Simulation summary

- CeRu4P12 [Im-3]: PBE0 computed E_gap 0.83 eV; vs lab value: band gap 0.08 eV (filled skutterudite, NMR)
- CsCl-type YIr: RPBE lattice parameter a 3.457 angstrom; vs lab value: a = 3.4 Å (diffraction)